First-principles data

According to r2SCAN, orthorhombic GaScCa2Se5 (Cmc2_1) has a shear modulus of 25.8 GPa, a Young's modulus of 65.5 GPa, a Poisson ratio of 0.27, a density of 4.50 g/cm³, a hydrostatic bulk modulus of 46.9 GPa and a universal anisotropy index of 0.59. At the r2SCAN level, triclinic ordered W0.5Mo0.5 (P-1) shows a shear modulus of 143 GPa, a Young's modulus of 370 GPa, a Poisson ratio of 0.29, a density of 14.7 g/cm³, a hydrostatic bulk modulus of 296 GPa and a universal anisotropy index of 0.11. At the r2SCAN level, Rb2Zr(IO3)6 (R-3) shows a shear modulus of 21.2 GPa, a Young's modulus of 50.0 GPa, a Poisson ratio of 0.18, a density of 4.81 g/cm³, a hydrostatic bulk modulus of 26.0 GPa and a universal anisotropy index of 0.63. According to r2SCAN, trigonal Mo4W2Nb3 (P-3m1) has a shear modulus of 107 GPa, a Young's modulus of 280 GPa, a Poisson ratio of 0.31, a density of 11.6 g/cm³, a hydrostatic bulk modulus of 251 GPa and a universal anisotropy index of 0.40. At the r²SCAN+U level, cubic Cr4Cu3AgO12 (Im-3) shows a shear modulus of 103 GPa, a Young's modulus of 269 GPa, a Poisson ratio of 0.30, a density of 6.13 g/cm³, a hydrostatic bulk modulus of 226 GPa and a universal anisotropy index of 0.03. At the r2SCAN level, monoclinic Zn3Pt2Sr4 (C2/m) shows a shear modulus of 17.2 GPa, a Young's modulus of 44.2 GPa, a Poisson ratio of 0.28, a density of 6.34 g/cm³, a hydrostatic bulk modulus of 33.2 GPa and a universal anisotropy index of 0.63. According to r2SCAN, monoclinic Ag2Ca3Sr2 (C2/m) has a shear modulus of 8.7 GPa, a Young's modulus of 23.1 GPa, a Poisson ratio of 0.33, a density of 3.34 g/cm³, a hydrostatic bulk modulus of 22.1 GPa and a universal anisotropy index of 1.3. According to r2SCAN, cubic GaCoFeNb (F-43m) has a shear modulus of 100 GPa, a Young's modulus of 252 GPa, a Poisson ratio of 0.26, a density of 8.73 g/cm³, a hydrostatic bulk modulus of 176 GPa and a universal anisotropy index of 0.28. According to r2SCAN, hexagonal InTa2B (P6_3/mmc) has a shear modulus of 107 GPa, a Young's modulus of 266 GPa, a Poisson ratio of 0.24, a density of 12.5 g/cm³, a hydrostatic bulk modulus of 169 GPa and a universal anisotropy index of 0.05. At the r2SCAN level, tetragonal Au2HgF8 (P4/mcc) shows a shear modulus of 16.1 GPa, a Young's modulus of 39.6 GPa, a Poisson ratio of 0.23, a density of 7.08 g/cm³, a hydrostatic bulk modulus of 22.6 GPa and a universal anisotropy index of 0.34. At the r2SCAN level, hcp Na shows a shear modulus of 2.8 GPa, a Young's modulus of 7.4 GPa, a Poisson ratio of 0.34, a density of 1.01 g/cm³, a hydrostatic bulk modulus of 7.7 GPa and a universal anisotropy index of 0.99. Measurements on it find a density of 1.009 g/cm³ (hcp, 5 K, X-ray). Measurements on Na (Im-3m) find a bulk modulus of 6.4 GPa (298 K). Measurements on Na (bcc, Im-3m) find a shear modulus of 2.53 GPa (298 K), a Young's modulus of 6.8 GPa (298 K) and a Poisson's ratio of 0.342. According to r2SCAN, hexagonal Li2O2 (P-62m) has a shear modulus of 47.5 GPa, a Young's modulus of 120 GPa, a Poisson ratio of 0.26, a density of 2.37 g/cm³, a hydrostatic bulk modulus of 82.1 GPa and a universal anisotropy index of 3.0. In the lab, Li2O2 (P63/mmc) shows a density of 2.31 g/cm³ and a bulk modulus of 94.77 GPa (powder, synchrotron XRD in a diamond anvil cell to 57 GPa). At the r²SCAN+U level, tetragonal RuMnO4 (I4_1md) shows a shear modulus of 105 GPa, a Young's modulus of 268 GPa, a Poisson ratio of 0.28, a density of 6.06 g/cm³, a hydrostatic bulk modulus of 197 GPa and a universal anisotropy index of 2.0. At the r2SCAN level, orthorhombic Ir2Sm3Si2 (Cmcm) shows a shear modulus of 55.0 GPa, a Young's modulus of 143 GPa, a Poisson ratio of 0.30, a density of 10.2 g/cm³, a hydrostatic bulk modulus of 117 GPa and a universal anisotropy index of 0.14. According to r2SCAN, Hf3V8W (P3m1) has a shear modulus of 12.7 GPa, a Young's modulus of 37.2 GPa, a Poisson ratio of 0.46, a density of 10 g/cm³, a hydrostatic bulk modulus of 174 GPa and a universal anisotropy index of 2.1. According to r2SCAN, tetragonal Ga2Rh4FeMg (P4/mmm) has a shear modulus of 101 GPa, a Young's modulus of 258 GPa, a Poisson ratio of 0.28, a density of 9.63 g/cm³, a hydrostatic bulk modulus of 195 GPa and a universal anisotropy index of 0.08.